Calculated properties

Q: What does MACE-MPA-0 (machine-learned potential) give for IrTa$_{2}$Ge$_{2}$ [P4/mbm]?
A: The volume is 16 Å³ per atom.

In the lab, unstrained Cu3AsS4 (Pmn21) shows a volume of 18.27 Å³/atom (diffraction).
Task: estimate the GGA-PBEsol result for Cu3AsS4 [P-43m] (+1% biaxial strain in the (111) plane).
Answer: volume 18 Å³ per atom

Task: estimate the r²SCAN result for Al$_{4}$NiLa$_{2}$Ge$_{2}$ [I4/mmm].
Answer: volume 20 Å³ per atom

Task: estimate the GGA-PBEsol result for Al$_{3}$CuIr$_{4}$ [Pmmm].
Answer: volume 13 Å³ per atom

Task: estimate the PBEsol0 result for LiSr2CuO4 [P4/mmm].
Answer: volume 13 Å³ per atom

Q: What does GGA-PBEsol give for MgCeCu2 [P63/mmc]?
A: The volume is 19 Å³ per atom.

Task: estimate the MACE-MPA-0 (machine-learned potential) result for Nb$_{3}$HfSi$_{2}$Ge$_{2}$ [Pm].
Answer: volume 16 Å³ per atom

Task: estimate the rVV10 result for MoTaHfS$_{6}$ [R3].
Answer: volume 21 Å³ per atom

Task: estimate the PET-MAD-S 1.6 (machine-learned potential) result for Ru$_{2}$ScP$_{2}$ [I4/mmm].
Answer: volume 15 Å³ per atom

Task: estimate the rev-vdW-DF2 result for TiSn2NbSe3S5 [Pm].
Answer: volume 23 Å³ per atom

When unstrained S (Fddd) is measured, the volume is 25.32 Å³/atom (diffraction).
Task: estimate the r2SCAN+D3(BJ) result for sulphur [C2/c] ((100) in-plane biaxial strain of -0.75%).
Answer: volume 25 Å³ per atom

Q: What does MACE-MPA-0 (machine-learned potential) give for spinel nickel orthogermanate (under uniaxial strain of -1.5% in the [110] direction)?
A: The volume is 10 Å³ per atom.